DFT results

formula; space group; system; method; result; experimental value
LiInB2C2; Imm2, orthorhombic; lattice parameters set to LiAgB2C2 values; DFT (PBEsol); density of states N(E) averaged over approximately E_F ± 0.4 eV 0.182 states/eV per atom; -
rhombohedral double perovskite Ba2BiTaO6; -; -; DFT (PBEsol); "cell parameter a 6.088 angstrom; c lattice constant 14.65 angstrom; crystallographic density D_x 8.058 g/cm³; ⟨d_NN⟩ 2.174 angstrom; smallest first-neighbour distance of tantalum 1.996 angstrom; distance from tantalum to the furthest atom in its first coordination sphere 1.996 angstrom"; -
LiPb; Fdd2, orthorhombic; -; DFT (PBEsol); "crystallographic density D_x 7.743 g/cm³; ⟨d_NN⟩ 3.000 angstrom; cell parameter a 10.66 angstrom; lattice parameter b 11.47 angstrom; c lattice constant 6.011 angstrom"; -
CoAl3; P-6m2, hexagonal; -; DFT (PBEsol); atomic volume 14.0 Å^3/atom; -
PbZrN2; P3m1; at 1.5 GPa; PBE+D3(BJ); "cell parameter a 3.503 angstrom; c lattice constant 7.105 angstrom; crystallographic density D_x 7.178 g/cm³; ⟨d_NN⟩ 2.125 angstrom; smallest first-neighbour distance of zirconium 2.038 angstrom; distance from zirconium to the furthest atom in its first coordination sphere 2.083 angstrom"; -
AlB3N4; Imm2; at 0.5 GPa; PBE+D3(BJ); "cell parameter a 2.638 angstrom; lattice parameter b 12.53 angstrom; c lattice constant 4.709 angstrom; crystallographic density D_x 2.463 g/cm³; ⟨d_NN⟩ 1.499 angstrom; smallest first-neighbour distance of aluminum 1.663 angstrom"; -
WSe2; -; sheet, +1% biaxial strain in its plane; DFT (PBE); lowest optical-branch frequency at the BZ center (negative for an imaginary mode) 166.5 cm⁻¹; -
ordered TiS0.75Se1.25; P3m1, trigonal; -; rev-vdW-DF2; atomic volume 20.5 Å^3/atom; -
TaWCo6; P4/mmm; -; r2SCAN meta-GGA; "crystallographic density D_x 12.98 g/cm³; ⟨d_NN⟩ 2.510 angstrom; cell parameter a 3.581 angstrom; c lattice constant 7.164 angstrom; mean bond length between the Co site and its 12 nearest neighbours 2.533 angstrom"; -
SnO2; P6222, hexagonal; -; DFT (PBEsol); "cell parameter a 5.982 angstrom; c lattice constant 6.593 angstrom; crystallographic density D_x 3.675 g/cm³; ⟨d_NN⟩ 1.938 angstrom; minimum distance from Sn to any other atom 1.938 angstrom"; SnO2 (cassiterite, P42/mnm): density = 7 g/cm³ (synthetic)
Hg6S2Se3Te; P3m1, trigonal; lattice parameters set to Cd6S2Se3Te values; DFT-LDA; K_0 65 GPa; -
Zn4S2SeTe; P1, triclinic; P1 ordered phase, 54% dissimilar pairs; DFT (PBE); energy relative to the Cm ordering 0.222 meV/atom; -
ordered Hf0.5Zr0.5Al3; I4mm, tetragonal; -; DFT (PBE); calculated VBM–CBM gap 0.00 eV; -
MoSeTe; P-6m2, hexagonal; +1% (0001) biaxial strain; DFT-LDA; lowest optical-branch frequency at the BZ center (negative for an imaginary mode) 30.35 cm⁻¹; -
ScCu2InO4; P-3m1, trigonal; +3% (0001) biaxial strain; MACE-MPA-0 (machine-learned potential); "energy relative to the unstrained structure 14.04 meV/atom; avg. in-plane stress (+ = tension) 5.168 GPa"; -
KTaO3; Pm-3m; -3% biaxial strain in the (001) plane, other dimensions held; r2SCAN meta-GGA; calculated minimum vertical band gap 3.311 eV; unstrained KTaO3 (Pm-3m): smallest direct gap = 4.35 eV (single crystal, spectroscopic ellipsometry)